{"formula": "Ga8Ir2Mn", "sg": "No. 12", "xc": "DFT-r2SCAN", "shear modulus [GPa]": 46.8, "Young's modulus [GPa]": 120, "Poisson ratio": 0.28, "density [g/cm³]": 8.47, "hydrostatic bulk modulus [GPa]": 89.5, "universal anisotropy index": 2.6}
{"formula": "La6Ge2SiTe3", "sg": "No. 12", "xc": "r²SCAN+rVV10", "sunlight absorbed by an opaque piece [%]": 63, "daylight through a 10 nm film [%]": 45, "width of hyperbolic range [eV]": 0.00, "mean interband ε2 from 800 to 2500 nm": 13}
{"formula": "Mg3RhGa3", "sg": "C2/m", "xc": "DFT-r2SCAN", "elastic constant (C11) [GPa]": 124, "elastic constant (C12) [GPa]": 51.3, "elastic constant (C13) [GPa]": 56.5, "elastic constant (C22) [GPa]": 55.7, "elastic constant (C23) [GPa]": 59.1, "elastic constant (C33) [GPa]": 105}
{"formula": "ScLiSeS", "sg": "No. 160", "xc": "DFT-r2SCAN", "electron mass (in the ab plane) [m_e]": 0.55, "electron mass (along c) [m_e]": 0.83}
{"formula": "C4H7I2NS2", "sg": "No. 9", "lab value": "volume = 15.58 Å³/atom (293 K, diffraction)", "xc": "r²SCAN+rVV10", "volume [Å³ per atom]": 14.7}
{"formula": "CsI", "sg": "Fm-3m", "lab value": "CsI (Pm-3m): refractive index = 1.74 (infrared), electronic permittivity = 3.09 (low temperature)", "xc": "r²SCAN shifted to the HSE06 gap with spin–orbit coupling", "refractive index at long wavelengths": 1.70, "electronic permittivity": 2.88, "refractive index at 589 nm": 1.74, "Abbe number": 26, "onset of direct absorption at 1 per μm [eV]": 4.70, "computed onset above band gap [eV]": 0.03}
{"formula": "SnGe7", "sg": "P-43m", "xc": "DFT-r2SCAN", "shear modulus [GPa]": 48.0, "Young's modulus [GPa]": 116, "Poisson ratio": 0.20, "density [g/cm³]": 5.35, "hydrostatic bulk modulus [GPa]": 65.1, "universal anisotropy index": 0.31}
{"formula": "Li6NICl2", "sg": "C2/m", "xc": "DFT-r2SCAN", "mean Bader charge (Li) [e]": 0.88, "mean Bader charge (N) [e]": -2.49, "mean Bader charge (I) [e]": -0.91, "mean Bader charge (Cl) [e]": -0.95}